DFT results

trigonal Sr3Se2S (No. 164), (10-11) slab, terminated by half a layer of S over Sr, from the bulk band edges
functional: r²SCAN+rVV10
ionisation energy: 5.1 eV

orthorhombic Rb2AgVS4 (No. 70), (010) slab, terminated by 2 S over Rb2AgV, from the bulk band edges
functional: DFT-HSE06
ionisation energy: 5.7 eV

cubic ordered Mg0.25Cd0.75O (No. 215), (100) slab, terminated by half a layer of Cd over 2 O, from the bulk band edges
functional: DFT-r2SCAN
ionisation energy: 5.3 eV

triclinic Ba4ZrN4 (No. 2), (001) slab, terminated by Ba over BaN2, from the bulk band edges
functional: DFT-r2SCAN
remark: The ionisation energy lies outside the usual range, so it may be wrong
ionisation energy: 1.1 eV

monoclinic Zn3SeS2 (No. 9), (13-3) slab, terminated by Zn3SeS2 over Zn3SeS2, from the bulk band edges
functional: DFT-HSE06
ionisation energy: 6.6 eV

monoclinic Ba8In8O19 (No. 8), (110) slab, terminated by Ba over O and In2O3, from the bulk band edges
functional: DFT-HSE06
ionisation energy: 4.2 eV

monoclinic ordered GeTe0.75Se0.25 (No. 13), (010) slab, terminated by Te over Se, from the bulk band edges
functional: r²SCAN+rVV10
ionisation energy: 4.5 eV

monoclinic Cs3AlGe2O7 (No. 15), (061) slab, terminated by half a layer of O over AlO (out of CsAlGe2O2), Cs, CsGe2O (out of CsAlGe2O2), half a layer of O and CsO, from the bulk band edges
functional: DFT-r2SCAN
ionisation energy: 5.6 eV

IrGa3 (P42/mnm), (100) surface, ending in 2 Ga over Ir, from the bulk band edges
functional: DFT-HSE06
ionisation energy: 4.2 eV

orthorhombic SrGa2Te4 (No. 66), (010) slab, terminated by half a layer of Sr over Te, from the bulk band edges
functional: DFT-HSE06
ionisation energy: 4.3 eV

cubic ordered Mg0.125Cd0.875Te (No. 216), (110) slab, terminated by Cd4Te4 over MgCd3Te4, from the bulk band edges
functional: DFT-HSE06
ionisation energy: 5.8 eV

ZnIn2SnP4 (I-42m), (101) surface, ending in half a plane of Zn over P, from the bulk band edges
functional: DFT-HSE06
ionisation energy: 5.5 eV

monoclinic AgInW2O8 (No. 13), (110) slab, terminated by O over O, WO, In and O, from the bulk band edges
functional: DFT-HSE06
ionisation energy: 8.0 eV

orthorhombic LaI3 (No. 63), (010) slab, terminated by I over 2 I, from the bulk band edges
functional: DFT-HSE06
ionisation energy: 6.5 eV

rhombohedral MgAl2Se4 (No. 166), (0001) slab, terminated by Se over Al, from the bulk band edges
functional: DFT-HSE06
ionisation energy: 5.5 eV

monoclinic La11Y5O24 (No. 5), (110) slab, terminated by La3O4 over LaO2, from the bulk band edges
functional: DFT-HSE06
ionisation energy: 4.7 eV

monoclinic BaIn2P2 (No. 11), (10-1) slab, terminated by In over 2 P, from the bulk band edges
functional: DFT-HSE06
ionisation energy: 3.8 eV

tetragonal Sr2SnO4 (No. 138), (110) slab, terminated by Sr2SnO4 over O, from the bulk band edges
functional: DFT-HSE06
ionisation energy: 5.6 eV

LaOS (Cmce), (100) surface, ending in half a plane of S over La, from the bulk band edges
functional: DFT-HSE06
ionisation energy: 5.9 eV

tetragonal AgGaTe2 (No. 122), (001) slab, terminated by half a layer of Te over AgGa, from the bulk band edges
functional: r²SCAN+rVV10
ionisation energy: 4.8 eV

Hf2NiRuSb2 (I-42d), (001) surface, ending in Hf2Sb2 over NiRu, from the bulk band edges
functional: DFT-HSE06
ionisation energy: 4.0 eV

monoclinic Ca2Fe7O11 (No. 12), (11-1) slab, terminated by O over FeO, from the bulk band edges
functional: DFT-r2SCAN
ionisation energy: 5.0 eV

K2SnCl6 (P21/c), (10-2) surface, ending in Cl over KCl, from the bulk band edges
functional: DFT-HSE06
ionisation energy: 8.0 eV

orthorhombic MnSc2TeO8 (No. 65), (112) slab, terminated by 4 O over MnSc2Te, from the bulk band edges
functional: r²SCAN+U
ionisation energy: 7.0 eV

tetragonal MgRu2O6 (No. 136), (110) slab, terminated by 2 O over O, from the bulk band edges
functional: DFT-r2SCAN
ionisation energy: 6.6 eV

monoclinic PbSe2 (No. 12), (10-1) slab, terminated by Se over Se and Pb, from the bulk band edges
functional: r²SCAN+rVV10
ionisation energy: 5.3 eV

orthorhombic Ba3InP3 (No. 62), (101) slab, terminated by Ba (out of Ba2P) over BaP (out of Ba2P) and P, from the bulk band edges
functional: r²SCAN+rVV10
ionisation energy: 2.5 eV

monoclinic Pd(SO4)2 (No. 12), (010) slab, terminated by 2 O over PdS2O4, from the bulk band edges
functional: r²SCAN+rVV10
ionisation energy: 8.5 eV

monoclinic Fe(TeO3)F (No. 14), (010) slab, terminated by F (out of O2F) over half a layer of Fe, Te, O, O2F, 2 O (out of O2F) and O, from the bulk band edges
functional: r²SCAN+U
ionisation energy: 7.8 eV

monoclinic AgGaSeS (No. 9), (010) slab, terminated by AgSe over Ga, from the bulk band edges
functional: DFT-HSE06
ionisation energy: 6.2 eV

orthorhombic K2Fe(SO4)F3 (No. 60), (110) slab, terminated by half a layer of O over K, from the bulk band edges
functional: DFT-HSE06
ionisation energy: 7.3 eV

NaCl-type MnTe, (111) slab, terminated by half a layer of Mn over Te, from the bulk band edges
functional: r²SCAN+rVV10
ionisation energy: 5.2 eV
experiment: MnTe (P63mc): ionisation energy 5 eV (film, UPS work function plus XPS valence-band maximum)